compound; symmetry; theory; remark; result; measured
MnFeB2; P21/m; DFT (r2SCAN); -; "maximum local magnetic moment 2.17 Bohr magnetons; spontaneous magnetization 1.48 T; absolute value of the spin polarization at E_F 17 %; energy of the lowest non-ferromagnetic order relative to the ferromagnetic state 59 meV per magnetic atom"; MnFeB2 (alloy, Pnma): saturation moment per atom = 0.6816 μB (magnetometry)
Fe3Co3Si2; #160; DFT (r2SCAN); -; "maximum local magnetic moment 2.96 Bohr magnetons; spontaneous magnetization 1.48 T; absolute value of the spin polarization at E_F 100 %; energy of the lowest non-ferromagnetic order relative to the ferromagnetic state 87 meV per magnetic atom"; Fe1.5Co1.5Si (alloy, Fm-3m): saturation moment per atom = 1.405 μB (1.8 K, SQUID magnetometry)
Ga2VO4; Imma; r2SCAN+U; -; "maximum local magnetic moment 2.15 Bohr magnetons; spontaneous magnetization 0.00 T; absolute value of the spin polarization at E_F 0.00 %; energy of the lowest non-ferromagnetic order relative to the ferromagnetic state -119 meV per magnetic atom"; -
Ti2VO4; #12; r2SCANh; -; "maximum local magnetic moment 2.09 Bohr magnetons; spontaneous magnetization 0.00 T; energy of the lowest non-ferromagnetic order relative to the ferromagnetic state -28 meV per magnetic atom"; -
Mn3TeO6; R-3; r2SCAN+U; -; "maximum local magnetic moment 4.19 Bohr magnetons; spontaneous magnetization 0.00 T; energy of the lowest non-ferromagnetic order relative to the ferromagnetic state -15 meV per magnetic atom"; -
Eu2MgH6; P-3m1; DFT (r2SCAN); -; "maximum local magnetic moment 6.70 Bohr magnetons; spontaneous magnetization 1.60 T; energy of the lowest non-ferromagnetic order relative to the ferromagnetic state 17 meV per magnetic atom"; -
CuNi3O6; P1; DFT (r2SCAN); the magnetic order is undecided; "maximum local magnetic moment 0.78 Bohr magnetons; spontaneous magnetization 0.11 T"; -
Ga4V2O9; C2/m; r2SCAN+U; -; "maximum local magnetic moment 1.52 Bohr magnetons; spontaneous magnetization 0.00 T; energy of the lowest non-ferromagnetic order relative to the ferromagnetic state -12 meV per magnetic atom"; -